DFT results

Q: What does DFT (LDA) give for BaPb2SrO4 (space group P4/mmm)?
A: The average volume per atom is 17.6 Å³ per atom.

Q: What does RS-DDH give for Cs2MnCl4Br2 (space group I4/mmm)?
A: The theoretical bandgap energy is 2.53 eV.

Q: What does DFT-r2SCAN give for Sc3GeTe2 (space group Immm) (on the lattice of Sc3SiTe2)?
A: The lowest zone-center optical phonon frequency (negative if imaginary) is 77.47 cm^-1.

Q: What does PBEsol+DMFT give for TiSi (space group P63/mmc)?
A: The long-time d-shell moment in the paramagnet (maximum over sites) is 0.125 μB, the largest instantaneous d-electron local moment is 1.645 μB and the QP mass enhancement is 1.153.

Task: estimate the DFT-PBEsol result for HfTaN (space group Pmn21).
Answer: density of states N(E) averaged over approximately E_F ± 0.2 eV 0.265 states/eV per atom, VRH shear modulus G 145.8 GPa, modulus of elasticity (Hill average) 364.5 GPa, unscreened plasma energy averaged over polarisation directions 2.600 eV, bulk resistivity × MFP, directional mean 32.22 10⁻¹⁶ Ω m² and Voigt-Reuss-Hill Poisson ratio ν_VRH 0.250

Task: estimate the OFR2 result for NbZrGe2As2 (space group P4mm).
Answer: average volume per atom 17.6 Å³ per atom

Q: What does DFT-r2SCAN give for La2Ag2O5 (space group C2/m) (at 2 GPa)?
A: The distance from silver to the furthest atom in its first coordination sphere is 2.123 Å and the ΔV/V is -1.964 %.

Task: estimate the DFT-HSE06 result for SrRu2GeP (space group I4mm).
Answer: bulk modulus K 85 GPa

Task: estimate the DFT-r2SCAN result for Ru2Ni (space group P-3m1) (+2.4% biaxial strain in the (0001) plane).
Answer: (ρλ)_ab 3.992 10⁻¹⁶ Ω m², c-axis resistivity–mean free path product 6.299 10⁻¹⁶ Ω m², elastic strain energy 27.18 meV atom⁻¹ and mean in-plane stress (negative in compression) 13.60 GPa

Q: What does optB88-vdW give for KNbO3 (space group R-3)?
A: The average volume per atom is 15.4 Å³ per atom.
In the lab, KNbO3 (P4mm) shows a volume of 12.98 Å³/atom (diffraction).

Task: estimate the DFT-r2SCAN result for B1 CdSe (+2% biaxial strain in the (001) plane).
Answer: average volume per atom 23.6 Å³ per atom
Experiment gives unstrained CdSe (P63mc) a volume of 28.05 Å³/atom (diffraction).

Task: estimate the DFT-PBEsol result for Ba2SrSeO6 (space group Fm-3m).
Answer: VRH shear modulus G 56.62 GPa, modulus of elasticity (Hill average) 146.2 GPa, C11 235.2 GPa, C12 57.02 GPa and C44 41.45 GPa

Task: estimate the DFT (LDA) result for Ti2CoPb (space group F-43m) (on the lattice of Ti2CoAl).
Answer: theoretical bandgap energy 0.00 eV

Q: What does DFT-r2SCAN give for HInSe2 (space group R3m)?
A: The electron effective mass is 0.17 m0.

Task: estimate the rVV10 result for Ta2W2S7Se (space group P3m1).
Answer: bulk modulus K 50 GPa

Q: What does DFT-PBEsol give for YPtAuAg (space group I-4m2) (+1% uniaxial strain along [001])?
A: The average volume per atom is 18.2 Å³ per atom.

Task: estimate the SCAN result for VSe (space group P63/mmc) (-1% uniaxial strain along [0001]) (remark: not the ground state).
Answer: magnetic moment 1.50 μB/atom

Q: What does DFT-PBEsol give for In2GaAlP4 (space group Pm) (remark: doubtful)?
A: The mean electronic dielectric constant ε_∞ is 10.31 and the orientationally averaged refractive index in the long-wavelength limit is 3.211.

Task: estimate the DFT-HSE06 result for low cristobalite (SiO2).
Answer: average volume per atom 15.1 Å³ per atom
In experiments on it, the volume is 14.27 Å³/atom (296 K, diffraction).

Q: What does optB86b-vdW give for Mg2HgZn2O5 (space group R3m) (remark: doubtful: the gap is so narrow that the bands may be crossed or inverted)?
A: The theoretical lowest direct band-gap energy E_dir is 0.057 eV.

Q: What does DFT-r2SCAN give for Cs2NaIrCl6 (space group Fm-3m) (+1.6% uniaxial strain along [110])?
A: The average volume per atom is 27.6 Å³ per atom.

Q: What does DFT-HSE06 give for Rb2LaAgI6 (space group P-3m1) (on the lattice of Cs2LaAgI6)?
A: The theoretical bandgap energy is 3.59 eV.

Task: estimate the DFT-HSE06 result for WRu3Al2 (space group P4/mmm) (+2% biaxial strain in the (100) plane, other dimensions held).
Answer: theoretical bandgap energy 0.00 eV

Task: estimate the SevenNet-l3i5 (machine-learned potential) result for SrMg2Cu (space group R3m).
Answer: VRH shear modulus G 12.02 GPa, modulus of elasticity (Hill average) 31.69 GPa, C11 51.92 GPa, C12 29.40 GPa, C13 18.88 GPa and C33 34.01 GPa

Task: estimate the TASK result for KBiSe2 (space group R3m) (at 3 GPa).
Answer: theoretical lowest direct band-gap energy E_dir 2.484 eV
In the lab, KBiSe2 (alloy, Fm-3m) at ambient pressure shows a band gap of 0.84 eV (diffuse reflectance).

Q: What does DFT (LDA) give for CaMgBiI (space group R-3m)?
A: The lowest zone-center optical phonon frequency (negative if imaginary) is 34.97 cm^-1.

Q: What does SCAN give for Zr2TiCu (space group P4/mmm) (+3% biaxial strain in the (100) plane)?
A: The density of states N(E) averaged over approximately E_F ± 0.2 eV is 0.786 states/eV per atom and the mean magnitude of the group velocity on the Fermi surface is 2.780 10⁵ m/s.

Q: What does DFT-r2SCAN give for CaAl2Te2Se2 (space group Pnc2)?
A: The electron effective mass is 0.42 m0.

Task: estimate the WC result for SrCo2GeP (space group I4mm).
Answer: density of states N(E) averaged over approximately E_F ± 0.2 eV 0.555 states/eV per atom

Task: estimate the SevenNet-l3i5 (machine-learned potential) result for CaRhAl5 (space group P4/mmm) (remark: without LO-TO splitting).
Answer: top zone-centre optical mode 295 cm^-1

Q: What does DFT-r2SCAN give for VRu2Zn (space group P4/mmm) (-0.5% uniaxial strain along [110]) (remark: without LO-TO splitting)?
A: The top zone-centre optical mode is 272 cm^-1.

Task: estimate the DFT-PBEsol result for Nb2Co (space group I4/mcm) (+1.5% biaxial strain in the (110) plane).
Answer: lowest zone-center optical phonon frequency (negative if imaginary) 134.9 cm^-1